Computed values

DFT-r2SCAN run on orthorhombic Yb2In in Pnma finished: net spin moment = 0.00 μ_B/atom
DFT-r2SCAN run on LiAlO2 in I-42d finished: ε∞ (r2SCAN) = 2.68
DFT-r2SCAN run on monoclinic MgNi11 in C2/m finished: density ρ = 8.48 g cm⁻³, E_coh = 4.40 eV atom⁻¹, DOS(EF) = 1.107 per eV per atom
DFT-HSE06 run on NaBaAlF6 in F-43m finished: computed VBM–CBM gap = 9.64 eV
r2SCAN+rVV10 run on trigonal RbLuTe2 in P-3m1 finished: net spin moment = 0.00 μ_B/atom
r2SCAN+D4 run on triclinic Si6I7Br7 in P1 finished: E_latt = 149.9 kJ mol⁻¹
DFT-r2SCAN run on hexagonal BaReO3 in P63/mmc finished: density ρ = 9.08 g cm⁻³, energy relative to competing phases = 45 meV/atom, E_coh = 5.93 eV atom⁻¹
DFT-HSE06 run on trigonal Y2CI2 in P-3m1 finished: computed minimum direct energy gap = 1.60 eV
DFT-r2SCAN run on cubic LuIr in Fm-3m finished: volume = 21.1 Å³ per atom; vs measured: LuIr (Pm-3m): volume 18.46 Å³/atom (diffraction)
DFT-HSE06 run on rhombohedral NaScTe2 in R-3m finished: computed minimum direct energy gap = 2.15 eV
DFT-r2SCAN run on tetragonal AlReTcO6 in P42nm finished: density ρ = 7.48 g cm⁻³, energy relative to competing phases = 10 meV/atom, E_coh = 5.96 eV atom⁻¹
r2SCAN+rVV10 run on rhombohedral Cs2AgGaF6 in R-3m finished: volume = 17.5 Å³ per atom